Simulation summary

Li8 O9 Sb2 (P-1, No. 2), non-spin-polarized
functional: r2SCAN meta-GGA
calculated density: 3.96 g/cm3
cohesive energy: 4.22 eV/atom

B2 Fe1 O6 Y1 (P-31c, No. 163)
functional: r²SCAN+U
mean atomic volume: 10.4 Å^3/atom

CdF (I4/mmm)
functional: HSE06 hybrid DFT
calculated Eg (direct): 3.17 eV
calculated density: 6.25 g/cm3
E_compound − E_competing phases: 117 meV per atom

thorium manganese phosphide ThMn4P2 (P42/mnm, No. 136), element: Mn
functional: r²SCAN+rVV10, harmonic
softest optical mode frequency at the Γ point (r2SCAN, negative for an unstable mode): 97 cm-1
r2SCAN frequency of the highest-lying Γ phonon before the LO-TO correction: 342 cm-1
minimum r2SCAN phonon frequency at cell-doubling zone-boundary points (negative if imaginary): 65 cm-1
phonon ω_min (r2SCAN, negative if imaginary, else 0): 0 cm-1
ω_max (r2SCAN): 349 cm-1
average phonon frequency (r2SCAN): 200 cm-1

Bi1 Mn4 O12 Se3 (P1, No. 1)
functional: r²SCAN+U
calculated density: 5.71 g/cm3

intermetallic Li7Rh (Fm-3m, No. 225)
functional: r2SCAN meta-GGA
net magnetization: 0.00 μB/atom

ordered Sr0.5Ca0.5Cu (Amm2, No. 38)
functional: r2SCAN meta-GGA
calculated bandgap: 0.00 eV

LiAlSe2 (lithium aluminum selenide) (Cmmm, No. 65)
functional: r2SCAN meta-GGA
net magnetization: 0.00 μB/atom

Gd2B4C (Immm)
functional: r2SCAN meta-GGA
largest local moment: 6.93 μB
μ_0M_s: 0.00 T
modulus of the electron spin polarization P(EF): 0.0 %
min(E_non-FM) − EFM: 0.0 meV per magnetic atom

intermetallic Hf2Ni2Hg (Cmmm, No. 65)
functional: r2SCAN meta-GGA
elastic shear modulus: 52 GPa
modulus of elasticity in tension: 137 GPa

At3 Cr1 (P-31c, No. 163)
functional: r²SCAN+rVV10
mean atomic volume: 37.1 Å^3/atom

kröhnkite-type Na2Cd(SO4)2·2H2O
functional: r²SCAN+rVV10
mean atomic volume: 10.4 Å^3/atom
observed: volume = 10.84 Å³/atom (diffraction)

potassium magnesium chloride K2MgCl4 (I4/mmm, No. 139)
functional: HSE06 hybrid DFT
calculated Eg (direct): 6.52 eV

LuInS3 (P63mc)
functional: r²SCAN+rVV10
mean atomic volume: 24.6 Å^3/atom

zinc-blende AlP (F-43m)
functional: HSE06 hybrid DFT
formation enthalpy: -0.74 eV/atom
observed: formation enthalpy = -166.5 kJ/mol (single crystal, 298 K)

intermetallic Y3Ir2 (P4/mbm, No. 127)
functional: r2SCAN meta-GGA
calculated density: 9.48 g/cm3
E_compound − E_competing phases: 76 meV per atom
cohesive energy: 6.08 eV/atom
electronic DOS g(EF): 0.60 per eV per atom

C5H8O4Se3 (P1, No. 1)
functional: r²SCAN+D4
net magnetization: 0.00 μB/atom

intermetallic HfAuGa (P-6m2, No. 187)
functional: DFT (PBE)
bulk modulus K: 126 GPa

palmierite-type strontium orthovanadate
functional: HSE06 hybrid DFT
calculated Eg (direct): 5.47 eV
observed: band gap = 3.45 eV (powder, 295 K, UV-visible diffuse reflectance)

cesium nickel gold oxide Cs2NiAuO4 (P-1, No. 2)
functional: r²SCAN+U
remark: the magnetic order is undecided
largest local moment: 0.82 μB
μ_0M_s: 0.06 T
min(E_non-FM) − EFM: 0.0 meV per magnetic atom

KMn4O8 (C2/m)
functional: r²SCAN+U+rVV10
remark: the magnetic order is undecided
largest local moment: 3.31 μB
μ_0M_s: 0.31 T
min(E_non-FM) − EFM: -8 meV per magnetic atom

intermetallic GdCo3Be2 (P6/mmm, No. 191)
functional: r2SCAN meta-GGA
bulk modulus K: 128 GPa

hafnium nickel silicide HfNiSi3 (Cmmm, No. 65)
functional: r2SCAN meta-GGA
mean atomic volume: 14.7 Å^3/atom

barium indium oxide BaIn2O4 (Fd-3m, No. 227)
functional: r²SCAN+rVV10
calculated density: 6.43 g/cm3
E_compound − E_competing phases: 85 meV per atom
cohesive energy: 4.86 eV/atom

ordered Ba0.5Sr0.5MnAs2 (Pmn21, No. 31)
functional: r2SCAN meta-GGA
formation enthalpy: -0.95 eV/atom

Y3Zr7Si8 (P1)
functional: r²SCAN, from the elastic constants
longitudinal elastic wave velocity of the polycrystalline aggregate: 6.50 km/s
vt (polycrystal): 3.83 km/s
elastic Debye temperature: 466 K

Al(OH)3 (aluminium hydroxide) (R-3c, No. 167)
functional: r²SCAN+rVV10
calculated density: 2.54 g/cm3
cohesive energy: 4.60 eV/atom
observed: Al(OH)3 (P21/c): cohesive energy = 716.42 kcal/mol (enthalpy of atomisation at 298.15 K); Al(OH)3 (phase not stated): density = 2.42 g/cm³ (298 K, monoclinic)

silver vanadium oxide Ag6V2O7 (P1, No. 1)
functional: r2SCAN meta-GGA
net magnetization: 0.00 μB/atom

copper manganese vanadium oxide CuMnVO4 (Imma, No. 74)
functional: r2SCAN meta-GGA
net magnetization: 0.00 μB/atom

europium yttrium silver selenide Eu2YAgSe4 (Cmmm, No. 65)
functional: r2SCAN meta-GGA
remark: the magnetic order is undecided
largest local moment: 6.80 μB
μ_0M_s: 0.76 T
modulus of the electron spin polarization P(EF): 98 %
min(E_non-FM) − EFM: 0.0 meV per magnetic atom

intermetallic BaAuIn (P-62m, No. 189)
functional: DFT (PBE)
formation enthalpy: -0.62 eV/atom

Sn2OF2 (Amm2)
functional: HSE06+D3
mean atomic volume: 17.7 Å^3/atom
observed: Sn2OF2 (C2/m): volume = 18.87 Å³/atom (diffraction)